Calculated properties

LC-ωPBE gives BaIn2O4 (P21/c) (geometry optimized with r2SCAN) a calculated E_gap of 7.94 eV. As measured, BaIn2O4 (P21/c) has a band gap of 2.8 eV (monoclinic, powder, diffuse reflectance).

revTPSS predicts that K2AgIn3Se6 (C2/c) has a calculated E_gap of 1.30 eV.

DFT (PBEsol) gives Bi2MnTe4 (R-3m) (remark: in its own antiferromagnetic order) a total magnetic moment per atom of 0.00 μB/atom.

DFT (PBE) predicts that rock-salt AgF (Fm-3m) has an average volume per atom of 15.8 A^3/atom. Experiment gives AgF (Fm-3m) a volume of 14.89 Å³/atom (diffraction).

DFT (PBEsol) gives sanmartinite (ZnWO4) a cell length a of 4.667 Å, a lattice constant b of 5.716 Å, a lattice parameter c of 4.911 Å and a β of 90.60 degrees. In the lab, it shows a = 4.693, b = 5.721, c = 4.928 Å (diffraction, on the paper's own axes).

r2SCANh gives Rb5Li6B11O22 (C2) an average volume per atom of 12.3 A^3/atom. Measurements on Rb5Li6B11O22 (C2) find a volume of 12.34 Å³/atom (153 K, diffraction).

r2SCANh gives marcasite-type FeSe2 (Pnnm) a calculated E_gap of 1.72 eV. Experimentally, it has a band gap of 0.9 eV.

PET-OMATPES (a learned potential that was trained on r2SCAN), at its own relaxed structure and not DFT's gives LiOH (P4/nmm) an average volume per atom of 8.5 A^3/atom. Experimentally, it has a volume of 9.08 Å³/atom (diffraction).

r2SCANh gives kyawthuite (BiSbO4) (C2/c) (remark: of the electrons alone, at long wavelengths) a refraction index of 2.16 and a birefringence magnitude of 0.104.

r2SCAN+D3 predicts that EuCd2P2 (P-3m1) has an average volume per atom of 22.7 A^3/atom.

r2SCAN+D3 gives SiS2-type BeBr2 an average volume per atom of 26.5 A^3/atom. In experiments on it, the volume is 26.77 Å³/atom (diffraction).

r2SCAN, corrected for spin-orbit coupling gives Sb2O5 (C2/c) an enthalpy of formation of -1.40 eV per atom. In the lab, it shows a formation enthalpy of -234 kcal/mol, or -1.45 eV/atom (298 K).

B3LYP gives spinel NiCr2O4 (Fd-3m) a calculated E_gap of 3.41 eV. As measured, NiCr2O4 (Fd-3m) has an optical gap of 1.8 eV (spinel, ceramic, 298 K, UV-Vis absorption).

r2SCANh gives C15 HfCo2 an enthalpy of formation of -0.20 eV per atom. When it is measured, the formation enthalpy is -118 kJ/mol (by direct synthesis calorimetry).

rVV10 predicts that AlB2-type ZrB2 has an average volume per atom of 10.4 A^3/atom. As measured, it has a volume of 10.18 Å³/atom (diffraction).

r2SCAN+D3 predicts that InTe (Fm-3m) has an average volume per atom of 29.6 A^3/atom. Experimentally, it has a volume of 29.22 Å³/atom (diffraction).